orthorhombic LaGaO3 (Pnma) by LDA -> effective isotropic shear modulus μ 86.1 GPa, effective isotropic Young modulus Y 224 GPa, Poisson's ratio of a randomly oriented polycrystal 0.301, elastic stiffness constant C11 288 GPa, elastic stiffness constant C12 110 GPa, elastic stiffness constant C13 129 GPa
α-Mg3Bi2 (P-3m1) by AM05 -> effective isotropic shear modulus μ 16.3 GPa, effective isotropic Young modulus Y 42.8 GPa, Poisson's ratio of a randomly oriented polycrystal 0.317, elastic stiffness constant C11 63.1 GPa, elastic stiffness constant C12 34.1 GPa, elastic stiffness constant C13 22.3 GPa; vs observed: shear modulus = 13.4 GPa (resonant ultrasound spectroscopy), Young's modulus = 36 GPa (by resonant ultrasound spectroscopy)
beta-Mo2N by LAK -> effective isotropic shear modulus μ 88.4 GPa, effective isotropic Young modulus Y 241 GPa, Poisson's ratio of a randomly oriented polycrystal 0.364, elastic stiffness constant C11 545 GPa, elastic stiffness constant C12 150 GPa, elastic stiffness constant C13 216 GPa; vs observed: Mo2N (fcc, Fm-3m): Young's modulus = 401 GPa (film, nanoindentation)
Ca3Cr2Si3O12 (Ia-3d, #230) by optB88-vdW -> effective isotropic shear modulus μ 89.0 GPa, effective isotropic Young modulus Y 224 GPa, Poisson's ratio of a randomly oriented polycrystal 0.257, elastic stiffness constant C11 292 GPa, elastic stiffness constant C12 83.8 GPa, elastic stiffness constant C13 83.8 GPa; vs observed: shear modulus = 92 GPa (uvarovite, garnet, single crystal, 298 K), C11 = 304 GPa (uvarovite, garnet, single crystal, 298 K), C12 = 91 GPa (uvarovite, garnet, single crystal, 298 K)
diamond cubic Sn by B3LYP -> effective isotropic shear modulus μ 25.6 GPa, effective isotropic Young modulus Y 62.2 GPa, Poisson's ratio of a randomly oriented polycrystal 0.214, elastic stiffness constant C11 60.8 GPa, elastic stiffness constant C12 24.0 GPa, elastic stiffness constant C13 24.0 GPa; vs observed: C11 = 69 GPa (cubic, single crystal), C12 = 29.3 GPa (gray tin, 300 K); Sn (I41/amd): shear modulus = 19 GPa (single crystal), Poisson's ratio = 0.36; Sn (β, I41/amd): Young's modulus = 50 GPa (298 K)
NdScO3 (Pnma) by r2SCAN0 -> effective isotropic shear modulus μ 94.4 GPa, effective isotropic Young modulus Y 242 GPa, Poisson's ratio of a randomly oriented polycrystal 0.280, elastic stiffness constant C11 304 GPa, elastic stiffness constant C12 121 GPa, elastic stiffness constant C13 136 GPa
karrooite (MgTi2O5) (Cmcm) by r2SCAN+D4 -> effective isotropic shear modulus μ 80.0 GPa, effective isotropic Young modulus Y 209 GPa, Poisson's ratio of a randomly oriented polycrystal 0.306, elastic stiffness constant C11 336 GPa, elastic stiffness constant C12 160 GPa, elastic stiffness constant C13 113 GPa; vs observed: Young's modulus = 241 GPa (polycrystal)
ilmenite-type MgTiO3 by revPBE+D3 -> effective isotropic shear modulus μ 89.2 GPa, effective isotropic Young modulus Y 228 GPa, Poisson's ratio of a randomly oriented polycrystal 0.276, elastic stiffness constant C11 324 GPa, elastic stiffness constant C12 139 GPa, elastic stiffness constant C13 88.8 GPa
calcite-type MnCO3 by r2SCANh -> effective isotropic shear modulus μ 48.6 GPa, effective isotropic Young modulus Y 128 GPa, Poisson's ratio of a randomly oriented polycrystal 0.314, elastic stiffness constant C11 224 GPa, elastic stiffness constant C12 95.6 GPa, elastic stiffness constant C13 77.4 GPa; vs observed: C11 = 224 GPa (Brillouin scattering), C12 = 93 GPa (Brillouin scattering), C13 = 76 GPa (Brillouin scattering)
δ-MoN (P63mc) by rVV10 -> effective isotropic shear modulus μ 193 GPa, effective isotropic Young modulus Y 478 GPa, Poisson's ratio of a randomly oriented polycrystal 0.241, elastic stiffness constant C11 483 GPa, elastic stiffness constant C12 162 GPa, elastic stiffness constant C13 214 GPa; vs observed: shear modulus = 190 GPa (ultrasonic sound velocities)
zircon TbVO4 by AM05 -> effective isotropic shear modulus μ 50.8 GPa, effective isotropic Young modulus Y 135 GPa, Poisson's ratio of a randomly oriented polycrystal 0.332, elastic stiffness constant C11 241 GPa, elastic stiffness constant C12 46.0 GPa, elastic stiffness constant C13 84.6 GPa; vs observed: C11 = 240 GPa, C12 = 55 GPa
Li2O (Fm-3m) by HSE06+D3 -> effective isotropic shear modulus μ 87.8 GPa, effective isotropic Young modulus Y 204 GPa, Poisson's ratio of a randomly oriented polycrystal 0.164, elastic stiffness constant C11 242 GPa, elastic stiffness constant C12 31.3 GPa, elastic stiffness constant C13 31.3 GPa; vs observed: Young's modulus = 140 GPa (ceramic), C11 = 202 GPa (300 K, inelastic neutron scattering), C12 = 25 GPa